{"formula": "CsSnF3", "sg": "R3c, no. 161", "xc": "MVS", "calculated E_g^dir [eV]": 4.361}
{"formula": "RbKAuP", "sg": "Ama2, no. 40", "xc": "LDA", "calculated E_g^dir [eV]": 0.779}
{"formula": "BS", "sg": "P-3m1, no. 164", "xc": "evGW0@r2SCAN", "calculated E_g^dir [eV]": 4.905}
{"formula": "KInRuH6", "sg": "P312, no. 149", "xc": "DD-RSH-CAM", "calculated E_g^dir [eV]": 4.526}
{"formula": "SrAcGaO4", "sg": "I4mm, no. 107", "case": "on the lattice of SrAcAlO4", "xc": "DD-RSH-CAM", "calculated E_g^dir [eV]": 6.336}
{"formula": "Mg3HgZn4S8", "sg": "P3m1, no. 156", "xc": "r2SCAN", "calculated E_g^dir [eV]": 1.612}
{"formula": "MgB2C2", "sg": "Pnnm, no. 58", "case": "+3.6% shear strain between [010] and [001]", "xc": "SCAN0", "calculated E_g^dir [eV]": 3.500}
{"formula": "LuSeF", "sg": "P63/mmc, no. 194", "xc": "DD-r2SCANH", "calculated E_g^dir [eV]": 3.296}
{"formula": "Mg4Cd2Te3S3", "sg": "P1, no. 1", "xc": "HSE06", "calculated E_g^dir [eV]": 2.503}
{"formula": "SrIn2PbCl6", "sg": "R3, no. 146", "xc": "vdW-DF", "calculated E_g^dir [eV]": 3.483}
{"formula": "GeO2", "sg": "Pna21, no. 33", "xc": "PBEsol+D3(BJ)", "calculated E_g^dir [eV]": 3.739, "observed": "GeO2 (rutile, P42/mnm): band gap = 4.68 eV (10 K, optical absorption)"}
{"formula": "CsGeSe3", "sg": "P-1, no. 2", "xc": "HSE06", "calculated E_g^dir [eV]": 2.399}
{"formula": "Sr2ZrTiO6", "sg": "C2/m, no. 12", "case": "+1.6% biaxial strain in the (001) plane", "xc": "PBE0", "calculated E_g^dir [eV]": 4.868}
{"formula": "Cd3Mg3S5Te", "sg": "P3m1, no. 156", "xc": "BEEF-vdW", "calculated E_g^dir [eV]": 0.212}
{"formula": "RbAsTe2", "sg": "R3m", "xc": "HSE06", "calculated E_g^dir [eV]": 1.540}
{"formula": "KBiS2", "sg": "P-3m1", "xc": "HISS", "calculated E_g^dir [eV]": 2.732, "observed": "KBiS2 (alloy, Fm-3m): band gap = 1.23 eV (diffuse reflectance)"}
{"formula": "ZnThBr6", "sg": "C2/m", "xc": "TASK", "calculated E_g^dir [eV]": 4.372}
{"formula": "Ba2Nb2O7", "sg": "C2/m, no. 12", "case": "at 16 GPa", "xc": "AM05", "calculated E_g^dir [eV]": 2.707}
{"formula": "chalcopyrite CuGaTe2", "sg": "I-42d, no. 122", "case": "-3% uniaxial strain along [110]", "xc": "DD-PBE0", "calculated E_g^dir [eV]": 0.805, "observed": "unstrained CuGaTe2 (chalcopyrite, I-42d): band gap = 1.23 eV"}
{"formula": "In2GaAlP4", "sg": "Cm, no. 8", "xc": "GW (G0W0 from HSE06)", "calculated E_g^dir [eV]": 2.194}
{"formula": "BSi2P", "sg": "I-42d", "case": "at 4 GPa", "xc": "DD-r2SCANH", "calculated E_g^dir [eV]": 0.937}
{"formula": "Mg2Zn2SSe3", "sg": "P3m1", "xc": "PBEsol+D3(BJ)", "calculated E_g^dir [eV]": 1.543}
{"formula": "Ba2Ta2O7", "sg": "Imma, no. 74", "xc": "HSE06", "calculated E_g^dir [eV]": 4.777}
{"formula": "CuYTe2", "sg": "I-42d", "case": "on the lattice of CuInTe2", "xc": "r2SCAN+SOC", "calculated E_g^dir [eV]": 1.344}